First-principles data

## α-GeS, freestanding sheet, 3 monolayers
LDA results
electron affinity: 3.9 eV
lab value: GeS (Pnma): electron affinity = 4.11 eV (photoemission ionisation energy minus band gap)

## Bi₂Br₃I₃ (Cm), freestanding sheet, 2 monolayers
LDA results
remark: doubtful
electron affinity: 4.3 eV

## BaZn₂P₂ (barium zinc phosphide) (I4/mmm), (100) facet, 5.9 Å thick
AM05 results
electron affinity: 3.4 eV

## ZnCd₃Se₄ (zinc cadmium selenide) (I4̄2m), freestanding sheet, 1 ML
HSE06@PBE results
electron affinity: 3.8 eV

## Ge₂NBr, freestanding sheet
HSEsol results
electron affinity: 4.2 eV

## Sb2Se2Te, sheet
MS2 results
electron affinity: 4.6 eV

## Sc₂AlIn₃N₆ (scandium aluminum indium nitride) (C2/m), (010) facet, 9.5 Å thick
LDA results
electron affinity: 3.7 eV

## tetragonal LaNbO₄(001), 5.9 Å thick
PBE results
electron affinity: 2.6 eV

## SnPtSSe₃, freestanding sheet
LDA results
remark: doubtful
electron affinity: 5.1 eV

## In₂GaAlAs₄ (indium gallium aluminum arsenide) (Cm), (010) facet, 6.2 Å thick
HSE06@PBE results
electron affinity: 4.5 eV

## MgZn₃S₃Se(112̄0) (R3m), 9.9 Å thick
PBE results
electron affinity: 3.6 eV

## GeSiCSn(112̄0) (R3m), 3.8 Å thick
PBEsol results
electron affinity: 4.1 eV

## MgZnSe₂ (magnesium zinc selenide) (R3m), (112̄0) facet, 8.3 Å thick
LAK results
electron affinity: 3.4 eV

## Sn2F3I (Cmcm), (110) surface, 12.2 Å film
PBE results
electron affinity: 2.6 eV

## monoclinic Ga₂S₃(010) (Cc), 9.8 Å thick
AM05 results
electron affinity: 4.1 eV

## Sn₂SSe₃ (Cm), freestanding sheet, 2 monolayers
PBEsol+D3 results
remark: doubtful
electron affinity: 5.3 eV